First-principles data

| compound | space group | case | functional | remark | result | measured |
|---|---|---|---|---|---|---|
| Ta2NbW3Al2 | C2 | - | rev-vdW-DF2 | doubtful: it includes the strain energy of another functional's geometry | energy of mixing from Ta3W3Al2 and Nb3W3Al2 in the R32 structure 0.403 meV/atom | - |
| LaOs2Ga2C | P4/mmm | - | DFT-PBEsol | - | volume 15.8 Å³ per atom | - |
| ZrNbNiP | P21/m | - | DFT-PBEsol | - | density of states within about 0.2 eV of the Fermi level 0.790 states/eV per atom; shear modulus (Hill average) 103.2 GPa; Young's modulus (Hill average) 263.6 GPa; Poisson's ratio (Hill average) 0.277; longitudinal speed of sound in a polycrystal 6.683 km/s; transverse speed of sound in a polycrystal 3.713 km/s | - |
| CoSb2O6 | P-31m | - | mTASK | not the ground state | largest spin moment on one atom 2.864 μB | CoSb2O6 (P42/mnm): ordered moment = 3.3 μB (for Co, give or take 0.2, extrapolated to 0 K, by neutron diffraction) |
| TeO3 | R-3c | Li substituting for Te, 1 in 8 | DFT-r2SCAN | - | net spin moment of the cell 5 μB; largest spin moment on one atom 0.682 μB | - |
| Pd2NiTe6 | P-31m | (10-10) face, film thickness 6.0 Å | SOGGA | doubtful: it includes the strain energy of another functional's geometry | surface energy 0.72 J/m² | - |
| B2 IrAl | Pm-3m | point defect Pb(Ir), 1/16 substitution | SCAN | doubtful: it includes the strain energy of another functional's geometry | substitution energy 6.89 eV | - |
| Ru5Ni | R32 | (10-10) surface, 4.0 Å film | DFT-PBEsol | - | work function 4.55 eV | - |
| In2Ga2BAs5 | R3m | (11-20) face, film thickness 6.0 Å | DFT-r2SCAN | - | ionization potential 4.79 eV | - |
| A15 V3Pt | Pm-3n | Nb substituting for V, 1 in 24 | DFT-r2SCAN | - | lattice constant a 4.802 Å; mean distance from the doped site to its 14 nearest neighbours 2.828 Å; change in volume per atom 1.184 % | - |
| Sc2S | P4/nmm | neutral point defect O(i), simulation box of 24 atoms | HISS | - | density of states within about 0.4 eV of the Fermi level 0.537 states/eV per atom | - |
| InGa5N2As4 | Pm | - | DFT-r2SCAN | - | lattice constant a 6.586 Å; lattice constant b 3.765 Å; lattice constant c 9.325 Å | - |
| Si5Ge3N16 | P-1 | - | DFT-r2SCAN | - | computed band gap 3.83 eV | - |
| RbH2SeI | Pmma | point defect Cl(I), Cl doping level: 12.5% | DD-r²SCANH | - | computed widest gap near the Fermi level 6.131 eV; computed gap between filled and empty levels 6.131 eV | - |
| ZrOTe | P4/nmm | two-dimensional (2D) nanosheet, 1L | r²SCAN+rVV10 | - | mean electron effective mass 1.26 electron masses | - |
| Ca2MgAu3Al4 | C222 | Ge substituting for Al (site 3 of 3), 1 in 12 | DFT-HSE06 | - | substitution energy -0.34 eV | - |
| Sr3CaO4 | Pm-3m | - | SevenNet-0 (machine-learned potential) | - | longitudinal speed of sound in a polycrystal 5.941 km/s; transverse speed of sound in a polycrystal 3.459 km/s; elastic Debye temperature 445.6 K | - |
| Ta3Te4 | P63/m | - | DFT-PBEsol | - | lowest optical phonon at the zone centre (negative if imaginary) 50.71 cm⁻¹ | - |
| CaY3Pt8 | P3m1 | neutral Y-on-Pt antisite (site 4 of 4), 36-atom cell | DFT-r2SCAN | - | density of states within about 0.4 eV of the Fermi level 0.553 states/eV per atom | - |
| La2YO3 | P-3m1 | - | DFT-r2SCAN | - | lattice constant a 3.511 Å; lattice constant c 8.960 Å; density 7.200 g/cm³; mean distance to the nearest neighbour 2.441 Å; shortest distance between two atoms 2.346 Å | - |
| Mn2FeCo5Ni12 | Pm | - | MEAM (force field) | - | shear modulus (Hill average) 83.16 GPa; Young's modulus (Hill average) 218.0 GPa; highest zone-centre vibration of the computed cell 307.2 cm⁻¹; energy of mixing from MnFe3Ni6 and MnCo3Ni6 in the P21/m structure -3.563 meV/atom; Poisson's ratio (Hill average) 0.311; longitudinal speed of sound in a polycrystal 5.917 km/s | - |
| Cd6S2SeTe3 | Cm | - | DFT-r2SCAN | - | volume 30.6 Å³ per atom | - |
| Ti4MnSe8 | F-43m | - | DFT-PBEsol | - | lattice constant a 10.37 Å; density 5.238 g/cm³; mean distance to the nearest neighbour 2.466 Å; shortest distance between two atoms 2.398 Å | - |
| PdAuAgIn | I-4m2 | (100) face, film thickness 4.2 Å | DFT-HSE06 | - | work function 4.37 eV | - |
| AgNCO | R-3 | point defect P(N), 1/6 substitution | AM05 | doubtful | computed widest gap near the Fermi level 1.508 eV | - |
| V4MoCr3 | Pmmm | neutral point defect Cr(Mo), simulation box of 32 atoms | revTPSS | - | density of states within about 0.4 eV of the Fermi level 1.021 states/eV per atom | - |
| KAsS3 | P21 | neutral K vacancy, 30-atom cell, from the pure elements | DFT-PBEsol | - | formation energy 3.47 eV | - |
| K2Te5 | C2/m | Sb substituting for Te (4-fold site), 1 in 20 | PBEsol0 | doubtful | computed widest gap near the Fermi level 0.682 eV; computed gap between filled and empty levels 0.682 eV; net spin moment of the cell 1 μB | - |
| KTiF2Cl2 | P4/mmm | neutral K vacancy, 24-atom cell, from the pure elements | DFT-r2SCAN | doubtful: the cells may be in different spin or electronic states, so their differences needn't come from the stated change | formation energy 2.79 eV | - |
| MnPt2Al | P4/mmm | (110) surface, 12.1 Å film | DFT-HSE06 | not the ground state | net magnetic moment 1.14 μB per atom | - |
| Ta5Pt | C2/m | (100) face, film thickness 19.3 Å | DFT-r2SCAN | - | surface energy 3.62 J/m² | - |
| RuCo2Ni2Al5 | Cm | point defect Ag(Co) (14-fold site), 1/6 substitution | DFT-HSE06 | - | density of states within about 0.4 eV of the Fermi level 0.176 states/eV per atom; spin polarisation near the Fermi level 16.95 %; net spin moment of the cell 6.901 μB; largest spin moment on one atom 1.553 μB | - |